r²SCAN, against HSE06's band edges predicts that interstitial H in Ca4Ta6O19 (I23) has a donor transition level below the conduction band minimum of 0.11 eV, a min(ET − EV, EC − ET) for the deepest defect level of 0.11 eV and a formation energy of H_i⁺ at the VBM relative to H₂ gas of -2.72 eV. r²SCAN gives orthorhombic barium chromate (BaCrO₄) (Pnma) a K0 of 55 GPa. When it is measured, the bulk modulus is 53.3 GPa (powder, synchrotron X-ray diffraction in a diamond-anvil cell with helium). a hydrogen-like model (on r²SCAN+rVV10's band mass) predicts that Na in an interstitial position in cubic ordered In₀.₇₅Al₀.₂₅As (P4̄3m) (remark: a hydrogen-like estimate) has a donor transition level below the conduction band minimum of 0.01 eV and a min(ET − EV, EC − ET) for the deepest defect level of 0.01 eV. r²SCAN gives monoclinic Zr₅N₂ (C2/c) a cell volume per atom of 17.3 Å³ per atom. r²SCAN predicts that hexagonal Ir₅Th (P6/mmm) has an E_f of -0.46 eV atom⁻¹. r²SCAN, against HSE06's band edges gives Co in an interstitial position in monoclinic Bi₂Ba₂O₅ (P2₁/c) a donor transition level below the conduction band minimum of 0.34 eV, an acceptor level position above Ev of 2.92 eV and a min(ET − EV, EC − ET) for the deepest defect level of 1.02 eV. r²SCAN+DMFT at 600 K, paramagnetic gives orthorhombic trititanium pentoxide (Ti₃O₅) (Cmcm) (double counting: following, kelvin: 600) a DMFT-calculated electronic gap of the paramagnet of 0.0 eV. In experiments on Ti3O5 (C2/m), the band gap is 0.3 eV (single crystal, 295 K, onset of optical conductivity from polarized reflectivity). r²SCAN+rVV10 predicts that tetragonal ZnNdSbO (P4/nmm) has a K0 of 73 GPa. the study of adsorption in HSE06 (starting from r²SCAN+rVV10's structures) predicts that a rock salt lead telluride(100) slab (Fm3̄m) (remark: at this coverage) has an Ead of H using HSE06 of 1.50 eV. r²SCAN predicts that rhombohedral Hf₅Al₂N₃ (R3̄m) has a K0 of 181 GPa. r²SCAN predicts that monoclinic Ho₂PbTe₄ (P2/m) has a shear modulus of 23 GPa and an elastic modulus (E) of 58 GPa. r²SCAN predicts that orthorhombic ZnCd₂Te₂Se (Imm2) has a shear modulus of 17 GPa and an elastic modulus (E) of 46 GPa. r²SCAN with the RPA's correction gives a neutral O vacancy in Bi2Al4O9 (Pbam) an O vacancy formation energy with RPA correction of 5.14 eV. r²SCAN+D4 predicts that tetragonal lithium tellurate (Li₂TeO₄) (P4₁22) has a cell volume per atom of 10.7 Å³ per atom. In the lab, Li2TeO4 (P4122) shows a volume of 10.82 Å³/atom (diffraction). HSE06+D3 predicts that orthorhombic GeAsSe (Pnna) has a computed bandgap of 1.98 eV. r²SCAN predicts that Ta2W5Mo5 (C2/m) (slab: large) has an E_ads of H₂O (r2SCAN) of -0.76 eV, an E_ads of NH₃ (r2SCAN) of -1.08 eV and a r2SCAN adsorption energy difference (H₂O minus NH₃) of 0.316 eV.